1. HfGeO₄ (#115): r²SCAN calculated smallest direct gap 1.453 eV
2. Hf₂SrBaO₆ (#123), (001) biaxial strain, ε = -1.5%: HSE06@PBE calculated smallest direct gap 5.666 eV
3. Zr₂PbSrO₆ (#25): HSE06@PBE calculated smallest direct gap 4.975 eV
4. LaLuAl2O6 (I-42m): PBE0@PBE calculated smallest direct gap 6.294 eV
5. brucite MgH₂O₂ (#164), strained +4.5% in shear between [0001] and [11̄00]: rev-vdW-DF2 calculated smallest direct gap 4.278 eV
6. SnGeSe₂ (#8): B3PW91 (remark: doubtful: the step to a band edge, which was taken from another method's bands, may not hold here) calculated smallest direct gap 0.306 eV
7. 1T-HfSe₂: GW (G₀W₀@LDA) calculated smallest direct gap 1.945 eV [experimental value: smallest direct gap 2.02 eV (1T, reflectivity)]
8. ZrHfSe₄ (#164), under biaxial strain of +2.25% in the (0001) plane, other dimensions fixed: LDA calculated smallest direct gap 0.801 eV
9. Ti₂La₂O₇ pyrochlore, (001) biaxial strain, ε = +3%: r²SCAN calculated smallest direct gap 2.982 eV [experimental value: unstrained Ti2La2O7 (P21): optical gap 4.0 eV]
10. SnSi₃O₈ (#5): GW (G₀W₀@PBE) calculated smallest direct gap 6.619 eV
11. Ti₂SrCaO₆ (#99): revPBE calculated smallest direct gap 2.521 eV
12. SnGe₅N₈ (#216): GGA-PBEsol calculated smallest direct gap 1.418 eV
13. cubic SrF₂, (110) biaxial strain, ε = +1.2%: rSCAN calculated smallest direct gap 7.580 eV
14. half-Heusler PdScSb: GGA-PBE calculated smallest direct gap 1.091 eV
15. Zr₄N₄Cl₃Br, nanosheet: HSE calculated smallest direct gap 2.933 eV
16. GeSb2Te4, sheet: GGA-PBEsol calculated smallest direct gap 0.803 eV
17. HfSSe, nanosheet, under an in-plane biaxial strain of +0.8%: HSE06@PBE calculated smallest direct gap 1.800 eV
18. 2H-SnS2 (P-3m1), -0.8% biaxial strain in the (0001) plane: GW (G₀W₀@LDA) calculated smallest direct gap 2.743 eV [experimental value: unstrained SnS2 (P-3m1): smallest direct gap 2.88 eV (optical measurement)]
19. AlN, nanosheet: LDA calculated smallest direct gap 3.725 eV
20. kesterite-type SnZnCu₂S₄, +1% axial strain in the [001] direction: GGA-PBEsol (remark: doubtful: the gap is so narrow that the bands may be crossed or inverted) calculated smallest direct gap 0.141 eV
21. AlGaIn₂N₄ (#156), +1.2% axial strain in the [0001] direction: PBE0@PBE calculated smallest direct gap 2.002 eV
22. Ba4GaTaO8 (C2/m): r²SCAN calculated smallest direct gap 3.669 eV
23. AlGa₂YN₄ (#10): GW (G₀W₀@PBEsol) calculated smallest direct gap 2.258 eV
24. ZrHf₂O₆ (#164), pressure: 5 GPa: HSE06@PBE calculated smallest direct gap 5.633 eV
25. Ge3Si3N8 (P-6), +1% uniaxial strain along [0001], other dimensions held: HSE06@PBE calculated smallest direct gap 4.659 eV
26. Ga₂InAlO₆ (#164), (0001) biaxial strain, ε = +0.5%: HSE calculated smallest direct gap 3.898 eV
27. AgSrOF (#129): GGA-PBE calculated smallest direct gap 0.377 eV
28. Ba3In2O6 (I4/mmm), -2.4% uniaxial strain along [001]: GGA-PBEsol calculated smallest direct gap 1.413 eV
29. Ta₂LiAgO₆ (#65), pressure: 6 GPa: HSE06@PBE calculated smallest direct gap 3.334 eV
30. alumotantite (TaAlO₄): HSE calculated smallest direct gap 5.036 eV
31. AlBiO₃ (#167): GGA-PBEsol calculated smallest direct gap 2.657 eV
32. GeSi₂O₆ (#5), +1.5% axial strain in the [010] direction: HSE06@PBE calculated smallest direct gap 6.682 eV